| Crystal | Symmetry | System | Functional | Remark | Result | experiment |
|---|---|---|---|---|---|---|
| Ag2InSn | P4/mmm, tetragonal | neutral Sn vacancy defect, 32-atom host supercell, chemical potentials taken from the elemental phases | LDA | doubtful: it includes the strain energy of another functional's geometry | defect formation enthalpy ΔH_f 0.5 eV | - |
| Ag2CuSn | Pmm2, orthorhombic | - | MACE-MPA-0 (machine-learned potential) | - | arithmetic mean of the Voigt and Reuss shear moduli 19.82 GPa; E_Hill 54.55 GPa; Poisson's ratio (Voigt–Reuss–Hill average) 0.376 | - |
| IrCoCu2Al4 | Cmm2 | neutral Ir vacancy, 32-atom cell, from the pure elements | GGA-PBE | doubtful: it includes the strain energy of another functional's geometry | defect formation enthalpy ΔH_f 3.1 eV | - |
| As2Ga3P | Imm2, orthorhombic | (0 1 0) surface, thickness t = 18.0 Å | r²SCAN | - | ionization potential 5.3 eV | - |
| CaNiP2Zn | I-4m2, tetragonal | Fe replacing Ni, 1 out of 5 | GGA-PBEsol | - | a-axis lattice constant 3.843 Å; cell parameter along the c axis 10.49 Å; average nearest-neighbor distance at the 4-coordinate dopant site 2.278 Å; relative change in volume per atom 0.032 % | - |
| Pb4SSe2Te | C2/m, monoclinic | (1 0 0) surface, thickness t = 7.1 Å | GGA-PBEsol | - | surface energy 0.7 J m⁻² | - |
| cubic BaO3Sn | - | - | GGA-PBE | - | volume per atom 15 A^3/atom | volume 13.87 Å³/atom (diffraction) |
| Ni3Sn4 | C2/m, monoclinic | - | PET-OMat-S (machine-learned potential) | - | formation energy per atom -0.2 eV per atom | formation enthalpy -177.3 kJ/mol, or -0.2625 eV/atom |
| wurtzite CdTe | - | (11-20) surface, thickness t = 13.8 Å | GGA-PBEsol | - | electron affinity χ 4.0 eV | CdTe (F-43m): electron affinity 4.28 eV |
| Mo3Nb2 | C2/m, monoclinic | (1 0 0) surface, thickness t = 13.0 Å | SevenNet-0 (machine-learned potential) | - | surface energy 2.9 J m⁻² | - |
| N5Ti4Zr | I4/m, tetragonal | (0 0 1) surface, thickness t = 4.3 Å | CHGNet 0.3.0 (machine-learned potential) | - | surface energy 0.8 J m⁻² | - |
| Co4Fe | I4/mmm, tetragonal | - | revPBE | - | total magnetic moment per atom 1.8 μB/atom | Fe0.2Co0.8 (alloy): saturation moment per atom 1.95 μB |
| AlAs3Ga5P3 | Pm, monoclinic | - | r2SCAN+SOC | - | calculated maximum gap around the Fermi energy 1.477 eV; calculated electronic gap between occupied and empty levels 1.477 eV | - |
| rutile O2Ti | P42/mnm, tetragonal | (1 0 0) surface, thickness t = 9.2 Å | rSCAN | - | ionization potential 8.1 eV | O2Ti (P42/mnm): ionisation energy 8.2 eV ((110) face) |
| BeCd4Se2Te3 | Cm, monoclinic | (0 1 0) surface, thickness t = 4.3 Å | GGA-PBEsol | - | surface energy 0.3 J m⁻² | - |
| BaPtSi3 | I4mm, tetragonal | - | r²SCAN | - | D(E) averaged from about 0.4 eV below to about 0.4 eV above E_F 0.302 states/eV per atom | - |
| PtSeTe | P3m1, trigonal | neutral Pt-on-Te antisite defect, 27-atom supercell | GGA-PBE | - | D(E) averaged from about 0.4 eV below to about 0.4 eV above E_F 0.309 states/eV per atom | - |
| HfO6SnZn2 | P21/c, monoclinic | (0 1 0) surface, thickness t = 5.4 Å | LDA | doubtful: it includes the strain energy of another functional's geometry | surface energy 1.6 J m⁻² | - |
| bixbyite In2O3 | Ia-3 | neutral In vacancy (site 2 of 2), 40-atom cell | AM05 | - | net μ_spin per cell 3 μ_B; maximum spin magnetic moment on a single atom 0.330 μ_B | - |
| AlAs2Ga2Sb | Imm2, orthorhombic | - | GGA-PBE | - | a-axis lattice constant 4.190 Å; b 12.53 Å; cell parameter along the c axis 5.903 Å; mass per unit volume 4.695 g/cm³; average nearest-neighbor distance 2.520 Å; minimum interatomic distance 2.491 Å | - |
| BaF4Sr | R-3m, rhombohedral | neutral Sr vacancy defect, 24-atom host supercell, chemical potentials taken from the elemental phases | SevenNet-l3i5+D3(BJ) (machine-learned potential) | - | defect formation enthalpy ΔH_f 13.4 eV | - |
| FeMoSi2 | P21, monoclinic | - | GGA-PBE | - | calculated E_g 0.0 eV | - |
| C3SiTa4 | P63/mmc, hexagonal | As replacing Si, 25% As doping | LDA | - | D(E) averaged from about 0.4 eV below to about 0.4 eV above E_F 0.351 states/eV per atom | - |
| α-H2LiN | - | neutral N vacancy defect, 32-atom supercell | r²SCAN | - | net μ_spin per cell 1 μ_B; maximum spin magnetic moment on a single atom 0.074 μ_B | - |
| Na2NbO6Ta | R3, rhombohedral | neutral Nb vacancy defect, 40-atom supercell | GGA-PBE | - | net μ_spin per cell 5 μ_B; maximum spin magnetic moment on a single atom 0.710 μ_B | - |
| Ga2PBi | R3m | (11-20) surface, 6.3 Å film | MACE-MPA-0 (machine-learned potential) | - | surface energy 0.3 J m⁻² | - |
| rutile-type Br2Ca | - | - | MACE-MPA-0 (machine-learned potential) | - | volume per atom 35 A^3/atom | Br2Ca (Pnnm): volume 32.74 Å³/atom (diffraction) |
| Ba2YNbO6 | Fm-3m | (110) surface, 6.0 Å film | r²SCAN | - | surface energy 1.3 J m⁻² | - |
| CoCu2 | I4/mmm, tetragonal | (0 0 1) surface, thickness t = 11.2 Å | RPBE | - | D(E) averaged from about 0.2 eV below to about 0.2 eV above E_F 0.899 states/eV per atom; spin polarization around the Fermi energy -62.47 %; maximum spin magnetic moment on a single atom 1.688 μ_B | - |
| AlAs3In4Sb2 | C2, monoclinic | - | LDA | doubtful: it includes the strain energy of another functional's geometry | formation energy per atom -0.2 eV per atom | - |
| CdGeO3 | R-3c, rhombohedral | (11-20) surface, thickness t = 10.6 Å | r²SCAN | doubtful: the cells may differ in a second way, such as a distortion that only some of them made, so their differences needn't come from the stated change | average nearest-neighbor distance 1.912 Å; slab thickness between the outermost nuclei 10.23 Å; minimum interatomic distance 1.782 Å | - |
| Ti | - | (0001) film, about 9 Å thick | WC | - | electron work function 4.5 eV | - |